Computed values

rock-salt InP (space group Fm-3m), -1.5% biaxial strain in the (001) plane
functional: GFN1-xTB (tight binding)
volume: 20 Å³ per atom
expt.: unstrained InP (F-43m): volume = 25.27 Å³/atom (diffraction)

Ba<sub>5</sub>AuZn<sub>4</sub> (space group No. 123), under uniaxial strain of -0.75% in the [100] direction
functional: r²SCAN
density of electronic states g(E) within roughly 0.2 eV on either side of the Fermi level: 0.855 states/eV per atom
E(ε) − E(0): 0.186 meV atom⁻¹
axial stress under uniaxial loading (tensile positive): -0.290 GPa

Hg3Zn2Te5 (space group Cm)
functional: HSE06
calculated density: 6.971 g/cm3
average nearest-neighbor distance: 2.716 angstrom
lattice parameter a: 14.98 angstrom
b: 4.516 angstrom
c-axis lattice parameter: 11.07 angstrom
∠(a, c) of the conventional cell: 119.4 °

LiAg<sub>2</sub>TlSe<sub>2</sub> (space group No. 164)
functional: HSE06
volume: 23 Å³ per atom

Ag5Al4 (space group Immm), +1.2% biaxial strain in the (010) plane
functional: PBEsol
density of electronic states g(E) within roughly 0.2 eV on either side of the Fermi level: 0.354 states/eV per atom
E(ε) − E(0): 0.654 meV atom⁻¹
avg. in-plane stress (+ = tension): 0.682 GPa

Fe<sub>6</sub>Al<sub>2</sub>N (space group No. 123)
functional: r²SCAN
remark: doubtful
volume: 11 Å³ per atom

Rb<sub>3</sub>ErV<sub>2</sub>O<sub>8</sub> (space group No. 164)
functional: r²SCAN
remark: not the ground state
volume: 17 Å³ per atom

MgCd<sub>2</sub>Zn<sub>2</sub>O<sub>5</sub> (space group No. 119), (001)-plane biaxial strain: -1.6%
functional: r²SCAN
lattice parameter a: 3.291 angstrom
c-axis lattice parameter: 24.76 angstrom
calculated density: 5.695 g/cm3
average nearest-neighbor distance: 2.020 angstrom
shortest bond length from Cd to its first coordination sphere: 2.192 angstrom
maximum distance from Cd to its first-shell neighbors: 2.195 angstrom

Ta<sub>3</sub>Si (space group No. 82)
functional: MACE-MPA-0 (machine-learned potential)
volume: 17 Å³ per atom

Na2BaBe2F8 (space group R-3m), on the lattice of Na2SrBe2F8
functional: HSE06
theoretical direct gap E<sub>g</sub>,dir: 9.419 eV

Ba<sub>5</sub>Ga<sub>5</sub>Sn (space group No. 187), (0001)-plane biaxial strain: +1.2%
functional: r²SCAN+D3(BJ)
theoretical bandgap energy: 0.0 eV

LaAg2Pb2 (space group I4/mmm)
functional: PET-MAD-S 1.6 (machine-learned potential)
volume: 26 Å³ per atom